1. PbGe (space group P3m1): DFT-r2SCAN (remark: without LO-TO splitting) highest phonon wavenumber at q = 0 (without LO–TO splitting) 231 cm-1
2. GaAl₄P₅ (space group I4̄), (001) in-plane biaxial strain of -0.8%: DFT-r2SCAN (remark: without LO-TO splitting) highest phonon wavenumber at q = 0 (without LO–TO splitting) 447 cm-1
3. MgPt₂In (space group Pmm2): DFT-PBEsol (remark: without LO-TO splitting) highest phonon wavenumber at q = 0 (without LO–TO splitting) 256 cm-1
4. β-WP₂, (001) in-plane biaxial strain of +2%, no out-of-plane cell relaxation: DFT-r2SCAN (remark: without LO-TO splitting) highest phonon wavenumber at q = 0 (without LO–TO splitting) 522 cm-1; vs measured: unstrained WP2 (Cmc21): highest zone-centre phonon = 550 cm⁻¹ (single crystal, Raman scattering)